{"formula": "CdCl2", "case": "sheet", "xc": "PET-OMat-S (machine-learned potential)", "remark": "without LO-TO splitting", "highest phonon wavenumber at q = 0 (without LO–TO splitting) [cm-1]": 217}
{"formula": "MoN", "sg": "P63/mmc", "case": "on the lattice of NbN", "xc": "PET-MAD-S 1.6 (machine-learned potential)", "remark": "without LO-TO splitting", "highest phonon wavenumber at q = 0 (without LO–TO splitting) [cm-1]": 575}
{"formula": "rhombohedral MgZn5O6", "sg": "R3", "xc": "SevenNet-0 (machine-learned potential)", "remark": "without LO-TO splitting", "highest phonon wavenumber at q = 0 (without LO–TO splitting) [cm-1]": 520}
{"formula": "tetragonal PtNiCuAl", "sg": "P4mm", "xc": "MACE-MPA-0 (machine-learned potential)", "remark": "without LO-TO splitting", "highest phonon wavenumber at q = 0 (without LO–TO splitting) [cm-1]": 253}
{"formula": "cubic LaGeAlTiO6", "sg": "F-43m", "xc": "PBE", "remark": "without LO-TO splitting", "highest phonon wavenumber at q = 0 (without LO–TO splitting) [cm-1]": 809}
{"formula": "orthorhombic Ru11Rh", "sg": "Amm2", "xc": "GFN1-xTB (tight binding)", "remark": "without LO-TO splitting", "highest phonon wavenumber at q = 0 (without LO–TO splitting) [cm-1]": 215}
{"formula": "Ga2TeSe", "sg": "P-6m2", "case": "at 3 GPa", "xc": "PBE+D3(BJ)", "remark": "without LO-TO splitting", "highest phonon wavenumber at q = 0 (without LO–TO splitting) [cm-1]": 307}
{"formula": "monoclinic PtAu2NiSi4", "sg": "Pm", "xc": "MACE-MPA-0 (machine-learned potential)", "remark": "without LO-TO splitting", "highest phonon wavenumber at q = 0 (without LO–TO splitting) [cm-1]": 350}
{"formula": "rhombohedral ScBiMn2O6", "sg": "R3", "xc": "PET-OMat-S (machine-learned potential)", "remark": "without LO-TO splitting", "highest phonon wavenumber at q = 0 (without LO–TO splitting) [cm-1]": 526}
{"formula": "monoclinic YGaAl2N4", "sg": "Cm", "xc": "PBEsol", "remark": "without LO-TO splitting", "highest phonon wavenumber at q = 0 (without LO–TO splitting) [cm-1]": 719}
{"formula": "monoclinic CoAu2Cu", "sg": "C2/m", "xc": "EAM (force field)", "remark": "without LO-TO splitting", "highest phonon wavenumber at q = 0 (without LO–TO splitting) [cm-1]": 208}
{"formula": "α-quartz germanium dioxide", "sg": "P3221", "case": "-1.2% (0001) biaxial strain", "xc": "PBE", "remark": "without LO-TO splitting", "highest phonon wavenumber at q = 0 (without LO–TO splitting) [cm-1]": 881, "expt.": "unstrained GeO2 (P3121): highest zone-centre phonon = 960 cm⁻¹ (Raman)"}
{"formula": "rhombohedral indium monotelluride (InTe)", "sg": "R3m", "case": "lattice parameters set to InSe values", "xc": "PBE+D3(BJ)", "remark": "without LO-TO splitting", "highest phonon wavenumber at q = 0 (without LO–TO splitting) [cm-1]": 235}
{"formula": "antifluorite sodium oxide", "case": "+1.6% (110) biaxial strain", "xc": "PBEsol", "remark": "without LO-TO splitting", "highest phonon wavenumber at q = 0 (without LO–TO splitting) [cm-1]": 282}
{"formula": "AlB2-type zirconium diboride", "xc": "PBE", "remark": "without LO-TO splitting", "highest phonon wavenumber at q = 0 (without LO–TO splitting) [cm-1]": 763}
{"formula": "trigonal MoSi3C4", "sg": "P3m1", "xc": "PET-OMat-S (machine-learned potential)", "remark": "without LO-TO splitting", "highest phonon wavenumber at q = 0 (without LO–TO splitting) [cm-1]": 828}
{"formula": "tetragonal Fe3Co2Mn", "sg": "P4/mmm", "xc": "PET-OMat-S (machine-learned potential)", "remark": "without LO-TO splitting", "highest phonon wavenumber at q = 0 (without LO–TO splitting) [cm-1]": 287}
{"formula": "cubic ordered LiBr0.75Cl0.25", "sg": "Pm-3m", "xc": "PBE", "remark": "without LO-TO splitting", "highest phonon wavenumber at q = 0 (without LO–TO splitting) [cm-1]": 206}
{"formula": "Al2PSb", "sg": "P-4m2", "xc": "PET-OMAD-S (machine-learned potential)", "remark": "without LO-TO splitting", "highest phonon wavenumber at q = 0 (without LO–TO splitting) [cm-1]": 386}
{"formula": "tetragonal RuRhAl2", "sg": "P4/mmm", "case": "-2% [110] uniaxial strain", "xc": "MACE-MPA-0 (machine-learned potential)", "remark": "without LO-TO splitting", "highest phonon wavenumber at q = 0 (without LO–TO splitting) [cm-1]": 363}
{"formula": "TiMoAl6", "sg": "Cmmm", "xc": "PET-MAD-S 1.6 (machine-learned potential)", "remark": "without LO-TO splitting", "highest phonon wavenumber at q = 0 (without LO–TO splitting) [cm-1]": 398}
{"formula": "tetragonal platinum dialuminide (PtAl2)", "sg": "P4/mmm", "xc": "r2SCAN", "remark": "without LO-TO splitting", "highest phonon wavenumber at q = 0 (without LO–TO splitting) [cm-1]": 336}
{"formula": "tetragonal ordered PbHf0.5Ti0.5O3", "sg": "I4mm", "xc": "PBEsol", "remark": "without LO-TO splitting", "highest phonon wavenumber at q = 0 (without LO–TO splitting) [cm-1]": 812}
{"formula": "cubic MoOs2Al", "sg": "Fm-3m", "xc": "MACE-MPA-0 (machine-learned potential)", "remark": "without LO-TO splitting", "highest phonon wavenumber at q = 0 (without LO–TO splitting) [cm-1]": 258}
{"formula": "rhombohedral Hf2Sn3O10", "sg": "R-3m", "xc": "SevenNet-l3i5 (machine-learned potential)", "remark": "without LO-TO splitting", "highest phonon wavenumber at q = 0 (without LO–TO splitting) [cm-1]": 564}
{"formula": "tetragonal In2CH2", "sg": "I-4m2", "case": "lattice parameters set to Y2CH2 values", "xc": "r2SCAN", "remark": "without LO-TO splitting", "highest phonon wavenumber at q = 0 (without LO–TO splitting) [cm-1]": 788}
{"formula": "tetragonal CsInHf2O6", "sg": "P4/mmm", "xc": "PBE", "remark": "without LO-TO splitting", "highest phonon wavenumber at q = 0 (without LO–TO splitting) [cm-1]": 837}
{"formula": "alpha-Sr3P2O8", "sg": "R-3m", "case": "-0.8% (0001) biaxial strain", "xc": "LDA", "remark": "without LO-TO splitting", "highest phonon wavenumber at q = 0 (without LO–TO splitting) [cm-1]": 1058, "expt.": "unstrained Sr3P2O8 (R-3m): highest zone-centre phonon = 1071 cm⁻¹ (powder, Raman)"}
{"formula": "orthorhombic silver antimony sulfide (AgSbS2)", "sg": "Pmmm", "xc": "PBEsol", "remark": "without LO-TO splitting", "highest phonon wavenumber at q = 0 (without LO–TO splitting) [cm-1]": 285}
{"formula": "InMnBr3", "sg": "R3m", "xc": "PBEsol", "remark": "not the ground state; without LO-TO splitting", "highest phonon wavenumber at q = 0 (without LO–TO splitting) [cm-1]": 166}
{"formula": "cubic NaTaO3", "sg": "Pm-3m", "case": "+1.5% uniaxial strain along [001]", "xc": "SevenNet-0+D3(BJ) (machine-learned potential)", "remark": "without LO-TO splitting", "highest phonon wavenumber at q = 0 (without LO–TO splitting) [cm-1]": 574}
{"formula": "Pt2CuAl", "sg": "I-4m2", "xc": "EAM (force field)", "remark": "without LO-TO splitting", "highest phonon wavenumber at q = 0 (without LO–TO splitting) [cm-1]": 283}